Computed values

IrGe [Pnma, no. 62], +5.4% shear deformation between [100] and [001] by r2SCAN meta-GGA -> density of states within about 0.2 eV of the Fermi level 0.503 states/eV per atom, energy relative to the unstrained cell 11.61 meV/atom, shear stress 4.138 GPa
CsHgN₃O₆ [R3, no. 146], biaxial ε∥ = -1.5%, (0001) plane by HSE06 hybrid DFT -> calculated smallest direct gap 3.670 eV, energy relative to the unstrained cell 1.323 meV/atom, mean in-plane stress, positive in tension -0.666 GPa
MgCd₂Zn₄Te₇ [R3m, no. 160], biaxial ε∥ = +1.5%, (0001) plane by r2SCAN meta-GGA -> lattice constant a 4.504 Å, lattice constant c 75.94 Å, density 5.242 g/cm³, mean distance to the nearest neighbour 2.696 Å, shortest distance from Te to its first shell of neighbours 2.645 Å, longest distance from Te to its first shell of neighbours 2.829 Å
TiRuPt₂Si₅ [P3m1, no. 156], ε_[0001] = +1.5%, uniaxial by r2SCAN meta-GGA -> lattice constant a 3.983 Å, lattice constant c 10.46 Å, density 7.849 g/cm³, mean distance to the nearest neighbour 2.466 Å, shortest distance from Pt to its first shell of neighbours 2.481 Å, longest distance from Pt to its first shell of neighbours 2.635 Å
Mg₂SiGeO₆ [C2/m, no. 12] by r2SCAN meta-GGA -> energy of formation -2.56 eV per atom
K2NiF4-type Ca₂GeO₄ by revTPSS -> volume 11.8 Å³ per atom [measured: Ca2GeO4 (Pnma): volume = 14.46 Å³/atom (295 K, diffraction)]
NaLi₂Ba₃SbBi₂ [Ima2, no. 46] by HSE06 hybrid DFT (remark: doubtful: it includes the strain energy of another functional's geometry) -> energy relative to the Amm2 order 3.390 meV/atom
InGaAl₈As₄P₆ [Pm, no. 6] by DFT (PBEsol) -> lowest optical phonon at the zone centre (negative if imaginary) 49.25 cm⁻¹, onset of strong absorption (10 per μm) 2.756 eV, reflectance at 589 nm 32.37 %, refractive index at 589 nm 3.639, extinction coefficient at 589 nm 0.038, refractive index at 193 nm 1.168